Calculated properties

TaRhCo in P63/mmc, +1.5% biaxial strain in the (0001) plane | r2SCAN meta-GGA | lattice strain perpendicular to the (0001) planes -0.947 %
Be2SnGeP4 in I-4 | DFT (PBEsol) | minimum optical phonon frequency ω_min at the Γ point (imaginary modes negative) 111.7 1/cm
GaAl6P4As3 in R3m | DFT (PBEsol) | bulk elastic modulus 80 GPa
strontium palladium hydride (SrPdH2) in R-3m | r2SCAN meta-GGA | CBM effective mass 0.27 mₑ
ordered Al0.5In0.5Pt in Pmm2 | r2SCAN meta-GGA | DOS within ~0.2 eV of EF 0.310 states/eV per atom | average band velocity magnitude at EF 8.558 10⁵ m/s
CrAlS3 in Cmc21 | DFT-LDA | theoretical band gap 0.84 eV
Hf-Ta-Cr compound HfTa3Cr8 in P-4m2 | r2SCAN meta-GGA | average volume per atom 13.9 Å3/atom
Pb3SnS4 in Amm2, +1.6% biaxial strain in the (001) plane, other dimensions held | rVV10 | theoretical Eg (direct) 0.964 eV
barium cadmium bismuth fluoride (BaCdBiF) in P4/nmm | PBEsol0 | theoretical band gap 1.47 eV
NaCd2GaSe2S2 in Fmm2 | r2SCAN meta-GGA | theoretical band gap 1.87 eV
strontium selenide (Sr2Se3) in I41md | r2SCAN meta-GGA | theoretical band gap 0.68 eV
AgKSiF6 in P312, on the lattice of RbAgSiF6 | r2SCAN meta-GGA (remark: without LO-TO splitting) | highest optical phonon frequency at Γ 693 1/cm
RbAg2YCl6 in R-3, on the lattice of KAg2YCl6 | DFT (PBEsol) (remark: without LO-TO splitting) | highest optical phonon frequency at Γ 257 1/cm
rhombohedral elemental sulfur | DFT-LDA | average volume per atom 20.3 Å3/atom; vs lab value: volume 23.56 Å³/atom (183 K, diffraction)
zinc telluride in P3m1 | GW (G0W0 from PBE) | theoretical Eg (direct) 2.352 eV; vs lab value: ZnTe (F-43m): band gap 2.3 eV (bulk)
strontium lithium hafnium selenide (Sr2Li2HfSe5) in C2/m | rev-vdW-DF2 | average volume per atom 24.5 Å3/atom
calcium scandium oxide in Fd-3m | MACE-MPA-0+D3(BJ) (machine-learned potential) | ΔHf -3.62 eV atom⁻¹
SnPbCd2SeTe3 in Pm | DFT-LDA (remark: doubtful: it includes the strain energy of another functional's geometry) | ΔHf -0.27 eV atom⁻¹
Al2STeSe in Cc | GW (G0W0 from HSE06) | theoretical band gap 3.85 eV
HfSe2Br2 in C2/m | rVV10 | modulus of rigidity (Hill average) 14.49 GPa | Hill-averaged Young's modulus 36.78 GPa | Voigt-Reuss-Hill Poisson ratio ν_VRH 0.269
rhodium aluminum fluoride (RhAlF6) in R-3 | r2SCAN meta-GGA | CBM effective mass 4.65 mₑ
RhPS in P213 | r2SCAN meta-GGA | modulus of rigidity (Hill average) 116.2 GPa | Hill-averaged Young's modulus 284.8 GPa | elastic tensor component C11 386.0 GPa | elastic tensor component C12 66.41 GPa | elastic tensor component C44 93.71 GPa
V3Ru in Fm-3m | DFT-LDA | theoretical band gap 0.00 eV
yttrium oxytelluride in I4/mmm, +1.6% uniaxial strain along [100] | HSE06 hybrid DFT | theoretical Eg (direct) 2.880 eV | strain energy per atom 2.613 meV atom⁻¹ | uniaxial stress (+ tensile, − compressive) 2.827 GPa